Ba2MgSeO6 [No. 225] by PBEsol → computed minimum vertical band gap 0.918 eV
(11-20)-oriented Ge2HfTiO6 surface [No. 160], 5.6 Å film by HSE06 → computed minimum vertical band gap 3.929 eV
(110)-oriented CaIrO3-type MgGeO3 surface, 10.8 Å film by HISS+SOC → computed minimum vertical band gap 4.806 eV; vs measured: bulk MgGeO3 (Pbca): optical gap = 5.68 eV (polycrystal, 295 K, diffuse reflectance)
(010)-oriented In4GaPSb4 surface [No. 8], 4.5 Å film by r2SCAN → computed minimum vertical band gap 1.656 eV